Calculated properties

[r2SCAN+rVV10] PdLi3 in Pm-3m (remark: doubtful): average band velocity magnitude at E_F = 8.167 10⁵ m/s
[WC] MgMnTe2 in Cm (remark: doubtful: it includes the strain energy of another functional's geometry): heat of formation = -0.37 eV per atom
[PBE] Cr2AlNbS6 in R3: mean density of states in a window of roughly ±0.2 eV centred on E_F = 0.301 states/eV per atom, spin polarization around the Fermi energy = -72.59 %, highest spin moment of any atom = 2.617 Bohr magnetons
[HSE06@PBE] ordered MoS0.5Se1.5 in P3m1: computed smallest direct gap = 1.723 eV
[SCAN] H3AlO3 in P212121, (001) biaxial strain, ε = -1%: computed smallest direct gap = 6.531 eV
[r²SCAN] ordered HgS0.2Se0.4Te0.4 in Imm2: crystallographic density D_x = 7.703 g/cm^3, mean nearest-neighbour distance = 2.697 angstrom, lattice parameter a = 4.474 angstrom, cell length b = 4.474 angstrom, cell parameter along the c axis = 31.19 angstrom, avg. NN distance at the Hg site (4 neighbors) = 2.729 angstrom
[PBEsol] B2 TiPt in Pm-3m, at 9 GPa: volume = 14.9 A^3/atom [lab value: TiPt (Pm-3m) at ambient pressure: volume = 16.26 Å³/atom (diffraction)]
[HSE06@PBE] ordered W0.5Mo0.5Se2, sheet, +2% in-plane biaxial strain: computed band gap = 1.70 eV
[LDA] zinc-blende boron monophosphide, (001) biaxial strain, ε = +3%: minimum optical phonon frequency ω_min at the Γ point (imaginary modes negative) = 786.8 1/cm
[LDA] beta-trisilicon tetranitride, (0001) biaxial strain, ε = +2.4%: volume = 10.7 A^3/atom [lab value: unstrained Si3N4 (P63/m): volume = 10.39 Å³/atom (200 K, diffraction)]
[vdW-DF-C09] Ag2InN2I in I-4m2, (001) biaxial strain, ε = +1%: mean density of states in a window of roughly ±0.2 eV centred on E_F = 0.355 states/eV per atom, energy difference ΔE with respect to the unstrained lattice = 2.540 meV/atom, average in-plane stress (tensile positive) = 2.174 GPa
[PBEsol] vacancy-ordered double perovskite cesium chlorostannate in Fm-3m, (001) biaxial strain, ε = -1% (remark: without LO-TO splitting): highest Γ-point phonon frequency = 283 1/cm [lab value: unstrained Cs2SnCl6 (vacancy-ordered double perovskite, Fm-3m): highest zone-centre phonon = 308 cm⁻¹ (powder, Raman spectroscopy)]